Computed values

Task: estimate the DFT (PBE) result for Fe2CoMn (110) (P4/mmm, tetragonal) (5.9 Å thick).
Answer: calculated energy gap 0.00 eV

Q: What does DFT (PBEsol) give for Ag2In3 (10-10) (P-3m1, trigonal) (4.1 Å thick)?
A: The surface energy γ is 0.82 J/m2.

Task: estimate the DFT (PBEsol) result for Sc4AlGaN6 (Cm, monoclinic).
Answer: mean bond length at the Al site for 4-fold coordination 1.948 Å and mean bond length at the Ga site for 4-fold coordination 1.996 Å

Task: estimate the DFT (PBEsol) result for a neutral O vacancy (next to 1 Cd and 3 Zn) in CdZnO2 (P3m1, trigonal) (calculated in a cell of 32 atoms).
Answer: calculated largest spacing between adjacent energy levels near the Fermi level 0.602 eV and calculated occupied-unoccupied gap 0.602 eV

Q: What does DFT (PBEsol) give for a neutral Al vacancy in rhombohedral AlLaO3 (R-3c, rhombohedral) (40-atom cell, chemical potentials of the pure elements)?
A: The energy of formation is 12.42 eV.

Measurements on bulk GaSe (P63/mmc) find a smallest direct gap of 1.97 eV (powder, diffuse reflectance).
Q: What does HSE06@PBE give for an isolated sheet of 2H β-gallium selenide (2-layer)?
A: The calculated lowest direct bandgap is 2.287 eV.

Q: What does DFT (PBEsol) give for an Al-for-Fe substitution in FeNiAs4 (R-3m, rhombohedral) (site fraction 1/4)?
A: The substitutional energy is 0.27 eV.

Task: estimate the DFT (PBEsol) result for an isolated sheet of tantalum disulfide (+4% in-plane biaxial strain).
Answer: calculated occupied-unoccupied gap 0.000 eV

Q: What does DFT (PBEsol) give for Na3LiS4 (P-6m2, hexagonal)?
A: The lowest q = 0 optical phonon frequency ν_opt (minus sign if imaginary) is -48.33 cm^-1.

Task: estimate the rigid-ion Morse (force field) result for GeSiO4 (Cmmm, orthorhombic).
Answer: isotropic shear modulus μ (Hill approximation) 150.4 GPa, Hill-averaged Young's modulus 385.7 GPa, Poisson's ratio (Voigt–Reuss–Hill average) 0.282, longitudinal sound velocity v_l (polycrystalline) 9.816 km s⁻¹, v_t (polycrystal) 5.409 km s⁻¹ and Debye temperature from elastic constants 867.1 K

As measured, undoped GaAs (zincblende, F-43m) has a band gap of 1.4 eV.
Q: What does HSE06@PBE give for an Al-for-Ga substitution in gallium arsenide (site fraction 1/16)?
A: The calculated largest spacing between adjacent energy levels near the Fermi level is 0.863 eV and the calculated occupied-unoccupied gap is 0.863 eV.

Q: What does DFT (PBE) give for an In-for-Si substitution (site 4 of 4) in TaSi4C5 (P3m1, trigonal) (site fraction 1/28)?
A: The cell parameter a is 3.171 Å, the lattice parameter c is 13.14 Å, the mean dopant–neighbour distance over the 4 closest atoms is 2.183 Å and the volume change per atom is 1.259 %.

Task: estimate the PBE+D3(BJ) result for an isolated sheet of HfMoS4 (Pm, monoclinic) (thickness 1 layer).
Answer: cleavage energy E_cl 0.51 J/m2

Task: estimate the DFT-LDA result for Sn3Se2S4 (P-1, triclinic).
Answer: hole effective mass (harmonic mean over directions) 0.678 mₑ

Task: estimate the DFT (PBE) result for Cr2NCl (11-20) (P3m1, trigonal) (6.3 Å thick) (remark: doubtful).
Answer: density of electronic states g(E) within roughly 0.2 eV on either side of the Fermi level 0.790 states/eV per atom

Q: What does PBE+D4 give for In3GaP4 (Cm, monoclinic)?
A: The hole effective mass (harmonic mean over directions) is 0.141 mₑ.

Q: What does DFT (PBEsol) give for MgPb4SnS6 (110) (P2/m, monoclinic) (3.6 Å thick)?
A: The EA is 3.64 eV.

Task: estimate the vdW-DF-cx result for CdHgSSe (11-20) (P3m1, trigonal) (6.5 Å thick).
Answer: EA 4.20 eV

Q: What does HSE06 hybrid DFT give for a sheet of Cr2F3Cl3 (remark: doubtful)?
A: The ionization energy is 8.25 eV.

Q: What does r2SCAN meta-GGA give for the (110) surface of chalcopyrite AgInSe2 (I-42d) (8.6 Å film)?
A: The ionization energy is 5.88 eV.

Task: estimate the GFN1-xTB (tight binding) result for NbTi3O8 (P2/m).
Answer: density of electronic states g(E) within roughly 0.4 eV on either side of the Fermi level 0.330 states/eV per atom

Q: What does DFT (PBE) give for Mg2Zn3CdSSe5 (P3m1, trigonal)?
A: The volume is 25.1 A^3/atom.

Task: estimate the DFT (PBEsol) result for WMoN2 (11-20) (P3m1, trigonal) (4.4 Å thick).
Answer: density of electronic states g(E) within roughly 0.2 eV on either side of the Fermi level 0.456 states/eV per atom

Task: estimate the WC result for the (0001) surface of Al2S3 (R-3c) (8.2 Å film).
Answer: EA 4.92 eV